Computed values

Na2LiTlI4 (space group Cmmm) (-1% biaxial strain in the (010) plane) was studied in DFT-LDA, where its V/N equals 31 Å³ per atom. Within HSE12s, TiMoSi₄ (titanium molybdenum silicide) (space group F222) is found to have a V/N of 13 Å³ per atom. Within PET-OMat-S (machine-learned potential), rubidium hydrosulfide (RbHS) (space group I4/m) is found to have a V/N of 24 Å³ per atom. B₂Al₄AsSb₅ (space group P3m1) was studied in PET-OMat-S (machine-learned potential), where its V/N equals 25 Å³ per atom. Within DFT (PBEsol), TaNi6Sn (space group P4/mmm) (-2% biaxial strain in the (110) plane) is found to have a V/N of 12 Å³ per atom. Within DFT (PBEsol), Sr₄Pd₃PtAs₄ (strontium palladium platinum arsenide) (space group C2) is found to have a V/N of 23 Å³ per atom. Within r2SCAN meta-GGA, BaGeSi (space group P-6m2) is found to have a V/N of 27 Å³ per atom. Within r2SCAN meta-GGA, MgZnTe2 (space group I-42d) (+1% biaxial strain in the (110) plane) is found to have a V/N of 32 Å³ per atom. Ti6Mn3TlSn2 (space group Cmmm) was studied in DFT-LDA, where its V/N equals 16 Å³ per atom. Within DFT (PBEsol), AlBN2 (space group R3m) (+1.6% uniaxial strain along [0001]) is found to have a V/N of 8 Å³ per atom. Within CAM-B3LYP+SOC, AgCuCdSiTe₄ (space group I4̄) ((110) plane strained biaxially by +2%) is found to have a V/N of 31 Å³ per atom. Within DFT (PBEsol), LiRuSb₂O₆ (space group R3) is found to have a V/N of 12 Å³ per atom. intermetallic Ca₂ZnSn (space group P4/mmm) was studied in DFT (PBEsol), where its V/N equals 26 Å³ per atom. Within r2SCAN meta-GGA, Sc₆Sn₂O (scandium tin oxide) (space group P3̄m1) is found to have a V/N of 20 Å³ per atom. intermetallic BaCuSn₃ (space group I4mm) ((100) plane strained biaxially by -1%) was studied in HSE06 hybrid DFT, where its V/N equals 27 Å³ per atom. Within HSE06+D3(BJ), HfPt₂Se₅Te (space group Cm) is found to have a V/N of 22 Å³ per atom. CdSnZn₂Te₄ (cadmium tin zinc telluride) (space group C2/m) was studied in r2SCAN meta-GGA, where its V/N equals 27 Å³ per atom. Within PET-OMat-S (machine-learned potential), RbTlCuAuI4 (space group C2) (+1% uniaxial strain along [100]) is found to have a V/N of 43 Å³ per atom. Within PET-MAD-S 1.6 (machine-learned potential), AgInSe₂O₈ (space group C2/m) is found to have a V/N of 15 Å³ per atom. Within r²SCAN+D3(BJ), POCl (space group P4/nmm) is found to have a V/N of 14 Å³ per atom. Within MACE-MPA-0 (machine-learned potential), Hf2ZrGa3Al6 (space group Fmmm) is found to have a V/N of 17 Å³ per atom. LaSc₅O₉ (lanthanum scandium oxide) (space group Cm) was studied in DFT (PBEsol), where its V/N equals 12 Å³ per atom. tetragonal silver cadmium iodide (space group I4̄2m) ((100) plane strained biaxially by +2.4%) was studied in vdW-DF-cx, where its V/N equals 35 Å³ per atom. Within SG4, Ta2VSi2Ge (space group Cmmm) is found to have a V/N of 15 Å³ per atom. Within DFT (PBEsol), Cu₃Hg₂In₃Te₈ (copper mercury indium telluride) (space group P4̄) is found to have a V/N of 31 Å³ per atom. Within AM05+U, Cu₂NiSiO₄ (space group P2/m) (-0.8% axial strain in the [001] direction) is found to have a V/N of 10 Å³ per atom. As measured, NiGe (Pnma) has a volume of 13.40 Å³/atom (diffraction). Within HSEsol, NiGe (space group P213) is found to have a V/N of 12 Å³ per atom. In experiments on AlAs (F-43m), the volume is 22.67 Å³/atom (diffraction). wurtzite AlAs (space group P63mc) was studied in DFT (PBEsol), where its V/N equals 23 Å³ per atom. YPb₂NbO₆ (yttrium lead niobium oxide) (space group C2/m) was studied in r²SCAN+rVV10, where its V/N equals 14 Å³ per atom. BeCu₂SnTe₄ (beryllium copper tin telluride) (space group I4̄) was studied in r²SCAN50+SOC, where its V/N equals 27 Å³ per atom. In the lab, TlInS2 (R-3m) shows a volume of 23.39 Å³/atom (diffraction). TlInS2-II (space group R-3m) was studied in r2SCAN meta-GGA, where its V/N equals 24 Å³ per atom. Sn₂Mg₂S₃Se (space group Pmm2) was studied in HSE06 hybrid DFT, where its V/N equals 29 Å³ per atom.